Calculated properties

* Al<sub>2</sub>ZnNiIr<sub>2</sub>Ta<sub>3</sub> (space group Amm2): DFT-PBEsol (remark: without LO-TO splitting) highest phonon wavenumber at q = 0 (without LO–TO splitting) 338 cm^-1
* Sn<sub>2</sub>Pd (space group Fm-3m), uniaxially strained by +3% along [001], zero transverse strain: DFT-r2SCAN (remark: without LO-TO splitting) highest phonon wavenumber at q = 0 (without LO–TO splitting) 130 cm^-1
* Sc<sub>2</sub>Ba<sub>2</sub>O<sub>5</sub> (space group P4/mmm): DFT-r2SCAN (remark: without LO-TO splitting) highest phonon wavenumber at q = 0 (without LO–TO splitting) 740 cm^-1
* chalcostibite CuSbS<sub>2</sub> (space group Pnma), uniaxial strain ε = -1% along [001]: DFT-r2SCAN (remark: without LO-TO splitting) highest phonon wavenumber at q = 0 (without LO–TO splitting) 341 cm^-1 [measured: CuSbS2 (orthorhombic chalcostibite, Pnma): highest zone-centre phonon = 332 cm⁻¹ (film, Raman spectroscopy)]
* C<sub>5</sub>Si<sub>3</sub> (space group Pm): DFT-r2SCAN (remark: without LO-TO splitting) highest phonon wavenumber at q = 0 (without LO–TO splitting) 984 cm^-1
* AgZnPO4 (space group I-4), -0.8% biaxial strain in the (001) plane: PBEsol+U (remark: without LO-TO splitting) highest phonon wavenumber at q = 0 (without LO–TO splitting) 996 cm^-1
* Al4N3P (space group P-43m): PET-MAD-S 1.6 (machine-learned potential) (remark: without LO-TO splitting) highest phonon wavenumber at q = 0 (without LO–TO splitting) 606 cm^-1
* AcCsSe<sub>2</sub> (space group P6<sub>3</sub>/mmc): DFT-PBEsol (remark: without LO-TO splitting) highest phonon wavenumber at q = 0 (without LO–TO splitting) 164 cm^-1
* Hg2ZnSeTe2 (space group Cm): Stillinger-Weber (force field) (remark: without LO-TO splitting) highest phonon wavenumber at q = 0 (without LO–TO splitting) 289 cm^-1
* PtTiS<sub>2</sub>Se<sub>2</sub> (space group P-3m1), at p = 6 GPa: GFN1-xTB (tight binding) (remark: doubtful: it relaxed to a cell whose proportions differ from the given one's by over 8%; without LO-TO splitting) highest phonon wavenumber at q = 0 (without LO–TO splitting) 328 cm^-1
* ordered CdGeAs<sub>0.5</sub>PSb<sub>0.5</sub> (space group C2): DFT-r2SCAN (remark: without LO-TO splitting) highest phonon wavenumber at q = 0 (without LO–TO splitting) 340 cm^-1
* Mg<sub>2</sub>BaSb<sub>2</sub> (space group I4/mmm): PET-OMAD-S (machine-learned potential) (remark: without LO-TO splitting) highest phonon wavenumber at q = 0 (without LO–TO splitting) 263 cm^-1
* Pd<sub>2</sub>B (space group Pnnm), uniaxially strained by +2% along [001], zero transverse strain: HSEsol (remark: without LO-TO splitting) highest phonon wavenumber at q = 0 (without LO–TO splitting) 576 cm^-1
* MgCs<sub>2</sub>I<sub>2</sub>Cl<sub>2</sub> (space group I4/mmm), uniaxial strain ε = -2.25% along [100]: DFT-PBEsol (remark: without LO-TO splitting) highest phonon wavenumber at q = 0 (without LO–TO splitting) 217 cm^-1
* Cd<sub>2</sub>BN<sub>2</sub>Cl (space group C2/c): optB88-vdW (remark: without LO-TO splitting) highest phonon wavenumber at q = 0 (without LO–TO splitting) 1683 cm^-1
* CoN (space group F-43m), -4.5% uniaxial strain along [110], other dimensions held: DFT-PBEsol (remark: without LO-TO splitting) highest phonon wavenumber at q = 0 (without LO–TO splitting) 696 cm^-1
* LaFBr<sub>2</sub> (space group P6<sub>3</sub>/mmc), at the lattice parameters of LaFI<sub>2</sub>: PET-MAD-S 1.6+D3(BJ) (machine-learned potential) (remark: without LO-TO splitting) highest phonon wavenumber at q = 0 (without LO–TO splitting) 274 cm^-1
* TiSi<sub>3</sub>C<sub>4</sub> (space group P-4m2): GFN1-xTB (tight binding) (remark: without LO-TO splitting) highest phonon wavenumber at q = 0 (without LO–TO splitting) 767 cm^-1
* AgAuCl4 (space group C2/c), +1% biaxial strain in the (001) plane: r²SCAN+D3(BJ) (remark: without LO-TO splitting) highest phonon wavenumber at q = 0 (without LO–TO splitting) 348 cm^-1
* SnAg<sub>2</sub>BaS<sub>2</sub>Se<sub>2</sub> (space group C2): DFT-PBEsol (remark: without LO-TO splitting) highest phonon wavenumber at q = 0 (without LO–TO splitting) 332 cm^-1
* Y<sub>2</sub>BaSe<sub>3</sub> (space group P-3m1), at the lattice parameters of BaLa<sub>2</sub>Se<sub>3</sub>: MACE-MPA-0 (machine-learned potential) (remark: without LO-TO splitting) highest phonon wavenumber at q = 0 (without LO–TO splitting) 150 cm^-1
* PbCl<sub>2</sub> (space group P2<sub>1</sub>/m): SevenNet-l3i5 (machine-learned potential) (remark: without LO-TO splitting) highest phonon wavenumber at q = 0 (without LO–TO splitting) 181 cm^-1
* ordered Al<sub>0.75</sub>In<sub>0.25</sub>P<sub>0.5</sub>As<sub>0.5</sub> (space group Pmm2): DFT-PBEsol (remark: without LO-TO splitting) highest phonon wavenumber at q = 0 (without LO–TO splitting) 422 cm^-1
* ordered Sc<sub>0.2</sub>In<sub>0.6</sub>Ga<sub>0.2</sub>N (space group R3m), (0001)-plane biaxial strain: -2.25%, cell clamped out of plane: DFT-HSE06 (remark: without LO-TO splitting) highest phonon wavenumber at q = 0 (without LO–TO splitting) 737 cm^-1